SBr (space group Aea2), at 2 GPa | r2SCAN+D3(BJ) | volume: 25.4 Å³ per atom [observed: SBr (Aea2) at ambient pressure: volume 30.02 Å³/atom (diffraction)]
InSbO2 (space group R-3m, No. 166) | DFT-r2SCAN | formation energy: -1.32 eV per atom
Ti2Au2CuZnAl2 (space group P-4m2, No. 115), keeping the Sc2Au2CuZnAl2 lattice | DFT-HSE06 | calculated band gap: 0.00 eV
NiAg3 (space group I4/mmm, No. 139) | TM | volume: 15.1 Å³ per atom
BaZnGa2Al (space group I-4m2, No. 119) | DFT-r2SCAN | density of states within about 0.2 eV of the Fermi level: 0.319 states/eV per atom | Drude plasma energy (mean over directions): 4.628 eV | Drude plasma energy (in the basal plane): 5.000 eV | Drude plasma energy (along c): 3.775 eV | resistivity times mean free path, ρλ (mean over directions): 17.41 10⁻¹⁶ Ω m² | resistivity times mean free path, ρλ (in the basal plane): 15.88 10⁻¹⁶ Ω m²
Sr2ZrTiO6 (space group C2/m, No. 12) | DFT-HSE06 | calculated band gap: 4.18 eV
WPd3 (space group I4/mmm), at 5 GPa | MACE-MPA-0 (machine-learned potential) | volume: 14.9 Å³ per atom
InAl2P2As (space group I-4m2, No. 119) | MACE-MPA-0 (machine-learned potential) | shear modulus (Hill average): 36.06 GPa | Young's modulus (Hill average): 94.18 GPa | elastic constant C11: 143.2 GPa | elastic constant C12: 38.30 GPa | elastic constant C13: 66.59 GPa | elastic constant C33: 100.2 GPa
CsLiI2 (space group P4/nmm), +1.5% uniaxial strain along [001] | PET-OMat-S (machine-learned potential) | energy relative to the unstrained cell: 0.571 meV/atom | uniaxial stress, positive in tension: 0.267 GPa
FePdP (space group P4/nmm, No. 129) | DFT-HSE06 | calculated band gap: 0.00 eV
wurtzite BN, uniaxially strained by -4.5% along [11-20], zero transverse strain | QSGW | calculated smallest direct gap: 10.71 eV [observed: BN (hexagonal (h-BN), P63/mmc): smallest direct gap 6.45 eV (film, doped, 300 K, photocurrent excitation spectroscopy)]
TiV5Sb2 (space group P-4m2, No. 115) | DFT-r2SCAN | resistivity at 300 K: 96.6 μΩ cm